DFT results

HSE12 run on Zr2Ru3GeSi3 (Amm2), at the lattice parameters of Zr2Ru3PdSi3 finished: calculated band gap = 0.00 eV
HSE12s run on Mo2Ru (Fd-3m) finished: calculated band gap = 0.00 eV
DFT (PBEsol) run on CaWO4 (I41/a), at 3 GPa (remark: without LO-TO splitting) finished: maximum zone-center phonon frequency (no LO-TO splitting) = 913 cm-1 [measured: CaWO4 (scheelite, I41/a) at ambient pressure: highest zone-centre phonon = 912 cm⁻¹ (single crystal, Raman, Ag mode)]
r2SCAN meta-GGA run on InAl5Sb6 (C222) finished: polycrystalline shear wave velocity = 2.612 km s⁻¹, Debye characteristic temperature from elastic data = 277.1 K
r2SCAN meta-GGA run on tetragonal silicon(IV) sulfide (I-42d) finished: volume = 22.3 Å³/atom [measured: volume = 21.34 Å³/atom (diffraction)]
WC run on Y3CoAl3Si2 (P-62m) finished: volume = 18.4 Å³/atom
rVV10 run on Bi3AsSe3Te3 (R3m) finished: formation energy from the elements = -0.24 eV per atom
HSE06 hybrid DFT run on Hf2TiRh3Ni2B (Amm2) finished: formation energy from the elements = -0.89 eV per atom
DFT (PBEsol) run on wurtzite CdS (P63mc), +2.25% shear strain between [0001] and [1-100] finished: lowest zone-center optical phonon frequency (negative if imaginary) = 43.11 cm-1, lattice thermal conductivity at 300 K, averaged over x, y and z = 12.79 W m⁻¹ K⁻¹, κL (⊥ c, 300 K) = 12.64 W m⁻¹ K⁻¹, c-axis lattice thermal conductivity at 300 K = 13.07 W m⁻¹ K⁻¹, average κL at 300 K (isotopically pure) = 13.41 W m⁻¹ K⁻¹ [measured: unstrained CdS (P63mc): thermal conductivity = 0.2 W/(cm K), or 20 W/(m K) (300 K); unstrained CdS (greenockite, P63mc): thermal conductivity = 14 W/(m K) (in the basal plane), thermal conductivity = 16 W/(m K) (along c)]
SCAN run on Ag2ThBr6 (P-31m) finished: electron band mass = 0.40 m_0
PBEsol+U run on LaFeF6 (Fm-3m), +0.8% biaxial strain in the (110) plane finished: calculated band gap = 4.08 eV
DFT-LDA run on YTiO (P4/nmm) finished: density of electronic states g(E) within roughly 0.2 eV on either side of the Fermi level = 0.957 states/eV per atom
DFT-LDA run on 1T-stannic selenide (P-3m1), under uniaxial strain of +0.75% in the [1-100] direction finished: strain energy = 0.378 meV/atom, σ (uniaxial, tension positive) = 0.638 GPa
r2SCAN meta-GGA run on GeCdSn2SbAs3 (Cm) finished: calculated density = 5.419 g/cm3, avg. NN distance rNN = 2.596 Å, unit cell dimension a = 8.549 Å, unit cell dimension b = 8.520 Å, cell length c = 7.289 Å, β angle of the conventional unit cell = 117.4 deg
MS-B86bl run on NbFePt2 (P4/mmm), at the lattice parameters of NbZnPt2 finished: net magnetization = 0.32 μB/atom
PET-OMat-S (machine-learned potential) run on BaGa4Zn3 (P4/mmm) (remark: without LO-TO splitting) finished: maximum zone-center phonon frequency (no LO-TO splitting) = 178 cm-1
r2SCAN+SOC run on AgPdSn2 (P4/mmm) finished: density of electronic states g(E) within roughly 0.2 eV on either side of the Fermi level = 0.381 states/eV per atom, Fermi velocity averaged over the Fermi surface = 7.931 10⁵ m/s
DFT (PBEsol) run on MgRuPdIn (F-43m) (remark: without LO-TO splitting) finished: maximum zone-center phonon frequency (no LO-TO splitting) = 279 cm-1
PET-OMAD-S (machine-learned potential) run on trilithium niobate (I4/mmm) finished: volume = 8.9 Å³/atom [measured: Li3NbO4 (C2/m): volume = 9.48 Å³/atom (300 K, diffraction)]
DFT (PBEsol) run on CdIn2SnO6 (R3) finished: elastic stiffness constant C13 = 105.2 GPa, elastic stiffness constant C33 = 197.6 GPa, elastic stiffness constant C44 = 49.11 GPa, Hill-averaged Poisson ratio = 0.343, isotropic aggregate VP = 5.659 km s⁻¹, polycrystalline shear wave velocity = 2.768 km s⁻¹
HSE06 hybrid DFT run on Pb3Sn2S5 (R-3m) finished: calculated band gap = 0.31 eV
MVS run on CaMgK2I6 (Pm) (remark: doubtful) finished: mh* (harmonic average over directions) = 1.329 m_0
HSE06+D3(BJ) run on 2H-tungsten(IV) sulfide (P6_3/mmc), uniaxial [1-100] strain of -4.5%, laterally clamped finished: calculated minimum direct band gap = 2.610 eV [measured: unstrained WS2 (P63/mmc): smallest direct gap = 1.97 eV (spectroscopic ellipsometry)]
HSE06 hybrid DFT run on MgTi2Cr (P4/mmm) finished: calculated band gap = 0.00 eV
HSE06 hybrid DFT run on GaAlN2 (P3m1) (remark: doubtful: it includes the strain energy of another functional's geometry) finished: formation energy from the elements = -1.07 eV per atom
r2SCAN meta-GGA run on HfPt2Au (I4/mmm), (001) biaxial strain, ε = -1% finished: density of electronic states g(E) within roughly 0.2 eV on either side of the Fermi level = 0.283 states/eV per atom, Fermi velocity averaged over the Fermi surface = 7.118 10⁵ m/s, strain energy = 2.931 meV/atom, average in-plane stress (tensile positive) = -2.917 GPa
DFT (PBEsol) run on BaW2O6 (C2/m) finished: lowest zone-center optical phonon frequency (negative if imaginary) = 80.81 cm-1
DFT-LDA run on Mn2Pt3 (I4/mmm) (remark: not the ground state; doubtful: it relaxed to a cell whose proportions differ from the given one's by over 8%) finished: volume = 13.2 Å³/atom
PET-MAD-S 1.6 (machine-learned potential) run on Ti6TaAlC4 (P-6m2) finished: volume = 12.9 Å³/atom
r2SCAN meta-GGA run on Rb4AuCl3 (Cmmm) finished: static k value = 5.2
DFT (PBEsol) run on Pb2ZnS3 (C2/m) finished: volume = 22.7 Å³/atom
r2SCAN meta-GGA run on gamma''-NbNi3 (I4/mmm), under uniaxial strain of -0.5% in the [110] direction finished: mean transverse normal strain = 0.152 %